First-principles data

We ran MACE-MPA-0+D3(BJ) (machine-learned potential) on a neutral Al-on-In antisite in InAlPSb (Pmm2) (32-atom cell, from the pure elements) and found that its defect formation enthalpy ΔHf is -0.3 eV.

When Al2PAs (Pmn21) is calculated with PET-OMAD-S (machine-learned potential), the bulk modulus B is 75 GPa.

When ordered ReS1.25Se0.75 (Pm) is calculated with PBE+D3(BJ), the average DOS within approximately ±0.4 eV of the Fermi level is 0.298 states/eV per atom.

When the neutral point defect Ge_In in a sheet of GeIn2Te4 (28-atom cell, from the pure elements) is calculated with DFT (LDA) (remark: doubtful: it includes the strain energy of another functional's geometry), the defect formation enthalpy ΔHf is 0.7 eV.

When the neutral point defect V_Ta (8-fold site) in Mn5Si3-type Ta5Si3 (32-atom cell, Ta-rich) is calculated with BLYP (remark: doubtful: it includes the strain energy of another functional's geometry), the defect formation enthalpy ΔHf is 0.3 eV.

When a rocksalt ScN(1 1 0) slab (9.5 Å film) is calculated with DFT-PBEsol, the EA is 3.0 eV.

When SnSi (F-43m) is calculated with SCAN, the volume per atom is 27 Å^3/atom.

When TiNbCN (P3m1) is calculated with PET-OMat-S (machine-learned potential), the elastic stiffness c44 is 52.34 GPa and the νH is 0.310. As measured, TiNbCN (alloy, Fm-3m) has a Poisson's ratio of 0.22 (sound velocity).

We ran HSE06@PBE on the (110) surface of zinc-blende AlP (F-43m) (17.5 Å film) and found that its computed bandgap energy is 1.9 eV. Experimentally, bulk AlP (zinc blende, F-43m) has a band gap of 2.43 eV (298 K).

We ran PBE+D3(BJ) on the neutral point defect H_i in rocksalt ZnO (32-atom cell) and found that its maximum change in position of a host atom is 0.266 Å.

We ran DFT-PBE on an AlSb(1 1 0) slab (6.6 Å film) and found that its ionization potential is 4.9 eV. Experimentally, it has an ionisation energy of 5.22 eV (single crystal, (110) face, 2e+17 carriers per cm³, 300 K, p-type, photoemission threshold).

When N substituting for C (site 1 of 3) in ZrTa5C6 (P-3m1) (1 in 24) is calculated with DFT-PBEsol, the average DOS within approximately ±0.4 eV of the Fermi level is 0.296 states/eV per atom.

We ran DFT-PBE on Ir2Al9 (P21/c) and found that its min. internuclear distance is 2.471 Å.

We ran DFT-PBEsol on the neutral point defect H_i in rocksalt PbTe (Fm-3m) (32-atom cell, Te-rich) and found that its defect formation enthalpy ΔHf is 1.3 eV.

We ran HSE06@PBE on a rutile GeO2(0 0 1) slab (P42/mnm) (5.8 Å film) and found that its computed bandgap energy is 4.2 eV. Measurements on bulk GeO2 (rutile, P42/mnm) find a band gap of 4.68 eV.

When alpha-cristobalite SiO2 (P43212) is calculated with DFT-PBEsol (remark: doubtful: it includes the strain energy of another functional's geometry), the E_f is -2.8 eV atom⁻¹. As measured, it has a formation enthalpy of -909 kJ/mol, or -3.14 eV/atom (α-cristobalite, 298 K).

We ran DFT-r2SCAN on an ordered SnS0.5Te0.5(0 1 0) slab (Cm) (6.4 Å film) and found that its ionization potential is 4.3 eV.

When the (11-20) surface of Si2GeSn (R3m) (10.3 Å film, hydrogen-capped) is calculated with DFT-PBE, the EA is 3.6 eV.

When CaAl2PbSi (P3m1) is calculated with PET-OMat-S (machine-learned potential) (remark: without LO-TO splitting), the top zone-centre optical mode is 330 1/cm.

When a Sr2ZrTiO6(1 0 0) slab (I4/m) (11.4 Å film) is calculated with SevenNet-0 (machine-learned potential), the surface energy is 0.9 J/m2.

We ran MACE-MPA-0 (machine-learned potential) on Ge4SnSiN8 (Pm) and found that its volume per atom is 13 Å^3/atom.

We ran DFT-PBEsol on Th2Al (I4/mcm) and found that its volume per atom is 27 Å^3/atom.

When a freestanding sheet of β-GaSe (P63/mmc) (3 layers) is calculated with r2SCAN+D3(BJ), the hole effective mass (harmonic mean over directions) is 4.624 mₑ.

When the point defect Sb_Se in 2H-WSSe (1 in 8) is calculated with MACE-MPA-0+D3(BJ) (machine-learned potential), the substitution energy E_sub is 1.6 eV.